We ran PBE0 on BaPbTi2O6 in Pmm2 and found that its theoretical band gap is 4.3 eV.

We ran DFT-PBE on the (11-20) facet of InAl2BSb4 in R3m (8.4 Å thick layer) (remark: doubtful: it includes the strain energy of another functional's geometry) and found that its γ_surf is 0.3 J/m^2.

We ran DFT-PBE on the (100) facet of ZrAgZnC2 in I-4m2 (8.1 Å thick layer) and found that its γ_surf is 0.7 J/m^2.

We ran DFT-PBE on a neutral S-on-Ta antisite defect in a sheet of TaS2 (simulation box of 36 atoms) and found that its vacuum work function is 5.9 eV.

When LuTe in P63/mmc is calculated with DFT-PBE, the volume is 28 Å³ per atom. As measured, LuTe (Fm-3m) has a volume of 26.48 Å³/atom (diffraction).

We ran HSE06@PBE on the (110) facet of AlSb in F-43m (13.2 Å thick layer) and found that its electron affinity is 3.9 eV. Measurements on it find an electron affinity of 3.6 eV (single crystal, (110) face, 300 K).

When the (0001) facet of hexagonal TaSi2 (4.4 Å thick layer) is calculated with DFT-PBEsol, the mean distance to the closest neighbouring atom is 2.558 angstrom, the height difference between the highest and lowest nuclei in the film is 2.399 angstrom and the shortest nearest-neighbor distance is 2.558 angstrom.

When the (11-20) facet of ferroelectric LiTaO3 in R3c (7.8 Å thick layer) is calculated with DFT-PBE, the ionisation energy is 7.0 eV.

When H substituting for O in α-PbO2-type GeO2 in Pbcn (1 in 16) is calculated with DFT-PBEsol, the theoretical largest energy gap near the Fermi level is 2.155 eV and the theoretical E_LUMO − E_HOMO is 0.000 eV. As measured, undoped GeO2 (rutile, P42/mnm) has a band gap of 4.68 eV.

We ran DFT (r2SCAN) on In6Ga4Al2As9N3 in P3m1 and found that its density of states N(E) averaged over approximately EF ± 0.4 eV is 0.086 states/eV per atom.

We ran DFT-PBEsol on the (100) surface of CuGaO2 in Pna21 (13.3 Å film) and found that its ionisation energy is 5.0 eV.

When a sheet of InS in R3m (1 layer) is calculated with PBE+D3(BJ), the ΔHf is -0.5 eV atom⁻¹.

We ran DFT-PBEsol on a N substitutional on O in KTaO3 in Pm-3m (16.7% N-doped) and found that its net magnetic moment of the simulation cell (spin only) is 1 μB and its maximum local spin moment is 0.557 μB.

When the (010) facet of Ba2LaNbO6 in C2/m (12.3 Å thick layer) is calculated with DFT-PBEsol, the theoretical lowest direct bandgap is 2.938 eV.

We ran revPBE on a neutral In-on-Ga antisite defect in InGaO3 II (30 atoms per supercell, pure elements as reference) (remark: doubtful: it includes the strain energy of another functional's geometry) and found that its formation enthalpy is 1.8 eV.

We ran PET-MAD-S 1.6+D3(BJ) (machine-learned potential) on CuAu-ordered InGaP2 and found that its bulk modulus B0 is 74 GPa.

When a neutral C interstitial in Al2Cu in P-3m1 (27-atom cell) is calculated with DFT-PBEsol, the density of states N(E) averaged over approximately EF ± 0.4 eV is 0.287 states/eV per atom.

When the (11-20) facet of Al3NPAs in P3m1 (7.3 Å thick layer) is calculated with DFT (r2SCAN), the electron affinity is 3.8 eV.

When the (110) surface of Al2Ru in Fm-3m (10.2 Å film) is calculated with revPBE (remark: doubtful: it includes the strain energy of another functional's geometry), the γ_surf is 1.4 J/m^2.

We ran RPBE on the (110) facet of zincblende ZnTe (4.3 Å thick layer) (remark: doubtful: it includes the strain energy of another functional's geometry) and found that its γ_surf is 0.1 J/m^2. Experimentally, it has a surface energy of 0.56 J/m² ((110) face, fracture energy, fracture experiments).

We ran SevenNet-l3i5 (machine-learned potential) on a Mn substitutional on Mg in MgNi2Ga in Fm-3m (1 out of 8) and found that its ΔE_sub is 0.2 eV.

We ran DFT (LDA) on the (111) facet of fcc Co (16.0 Å thick layer) and found that its density of states N(E) averaged over approximately EF ± 0.2 eV is 1.107 states/eV per atom, its spin polarization near EF is -66.36 % and its maximum local spin moment is 1.649 μB.

We ran DFT-PBE on a neutral Mg-on-Al antisite in T2-MgAl2C2 in P-3m1 (30-atom cell) and found that its theoretical largest energy gap near the Fermi level is 1.806 eV and its theoretical E_LUMO − E_HOMO is 0.000 eV.

When a two-dimensional (2D) nanosheet of WSSe is calculated with DFT-PBEsol (remark: doubtful), the electron affinity is 3.3 eV.